Q: What does DFT-PBEsol give for S1 Se1 Zn2 in P3m1, No. 156 (SL with (m, n) = (4, 4))?
A: The cell volume per atom is 21 Å3/atom.

Task: estimate the optPBE-vdW result for Au2 Ge1 Te4 Zn1 in I-4, No. 82.
Answer: cell volume per atom 31 Å3/atom

Task: estimate the MACE-MPA-0 (machine-learned potential) result for Ag1 Cs3 Cu1 I1 in P4/mmm, No. 123 (SL with (m, n) = (1, 1)).
Answer: Hill-averaged shear modulus GH 4.25 GPa, E_VRH 11.01 GPa, elastic stiffness c11 20.89 GPa, elastic stiffness c12 4.26 GPa, elastic stiffness c13 3.54 GPa and elastic stiffness c33 16.91 GPa

Q: What does DFT-HSE06 give for AlB2-type niobium diboride (remark: doubtful: it includes the strain energy of another functional's geometry)?
A: The heat of formation is -0.8 eV atom⁻¹.
As measured, it has a formation enthalpy of -251 kJ/mol, or -0.8673 eV/atom.